Mg₃STe₂ in Imm2; PET-OMAD-S (machine-learned potential); bulk modulus 40 GPa
WC in Cmcm; LDA; energy of formation 0.34 eV/atom; vs observed: WC (hexagonal, P-6m2): formation enthalpy -9.1 kcal/mol, or -0.197 eV/atom
LiIBr2 in P63/mmc, +1% uniaxial strain along [1-100]; r²SCAN; lattice constant a 4.253 Å; lattice constant c 16.31 Å; density 3.844 g/cm³; mean distance to the nearest neighbour 2.741 Å; shortest distance from Br to its first shell of neighbours 2.726 Å; longest distance from Br to its first shell of neighbours 2.810 Å
KRbAuBr3I in Pm; GGA-PBEsol; density of states within about 0.2 eV of the Fermi level 0.355 states/eV per atom; shear modulus (Hill average) 6.02 GPa; Young's modulus (Hill average) 15.39 GPa; Poisson's ratio (Hill average) 0.278; longitudinal speed of sound in a polycrystal 2.092 km/s; transverse speed of sound in a polycrystal 1.161 km/s
ordered Cd₀.₂₅Hg₀.₇₅Te in P-4m2; GGA-PBEsol; volume 34.5 Å³/atom
Zn₃Hg₃SeTe₅ in Pmm2; r²SCAN; volume 30.8 Å³/atom
BaTiO₃ in Amm2, +0.75% shear strain between [001] and [010]; HISS; theoretical band gap 4.43 eV; vs observed: unstrained BaTiO3 (tetragonal perovskite): band gap 3.2 eV (approximate value)
Au2ZnGeTe4 in I-4; PET-OMat-S (machine-learned potential); energy of formation -0.16 eV/atom
BaS₃ in Aea2, -2.4% uniaxial strain along [010]; GGA-PBEsol (remark: doubtful); mean electronic relative permittivity 5.425; long-wavelength refractive index (mean over directions) 2.329
SrPdGe₃ in Fmm2; SCAN+rVV10; density of states within about 0.4 eV of the Fermi level 0.316 states/eV per atom
PtNiSi in F-43m; GGA-PBEsol; bulk modulus 211 GPa
alpha-MgSO₄, at 5 GPa; GGA-PBEsol (remark: without LO-TO splitting); top optical phonon 1272 cm-1; vs observed: MgSO4 (Pnma) at ambient pressure: highest zone-centre phonon 1256 cm⁻¹ (powder, Raman spectroscopy)
Mg₂TaN₃ in Cmc2₁; LDA (remark: doubtful: it includes the strain energy of another functional's geometry); energy of formation -1.34 eV/atom
blue gold (AuIn₂), +0.5% biaxial strain in the (110) plane; GGA-PBEsol; density of states within about 0.2 eV of the Fermi level 0.345 states/eV per atom; mean Fermi velocity 11.54 10⁵ m/s; energy relative to the unstrained cell 0.180 meV/atom; mean in-plane stress, positive in tension 0.396 GPa
Ti₃Si in Pm-3n, on the lattice of V3Si; r2SCAN-L; density of states within about 0.2 eV of the Fermi level 1.199 states/eV per atom
TiSi2O6 in C2; PET-OMAD-S (machine-learned potential); elastic Debye temperature 377.9 K
KHI2 in I4/mcm; PET-OMat-S (machine-learned potential); energy of formation -0.85 eV/atom
La₂MgZnN in P4/mmm, at 3 GPa; GGA-PBEsol; density of states within about 0.2 eV of the Fermi level 0.695 states/eV per atom
ordered Mg₀.₅Cd₀.₅Se in P-4m2; WC; theoretical band gap 1.24 eV
CuGe₂As₃ in Cc; r²SCAN; volume 22.0 Å³/atom
LiScSn2O6 in R3, +2.4% uniaxial strain along [0001]; HSE; mean transverse strain -0.571 %
Sr₆GeO₈ in Fm-3m; PET-OMat-S+D3(BJ) (machine-learned potential); volume 16.9 Å³/atom
BeCdGeS4 in I-4; SCAN0; volume 20.7 Å³/atom
AgInSb₂ in Pmm2; HSE (remark: doubtful: it relaxed to a cell whose proportions differ from the given one's by over 8%); lowest optical phonon at the zone centre (negative if imaginary) -56.96 cm⁻¹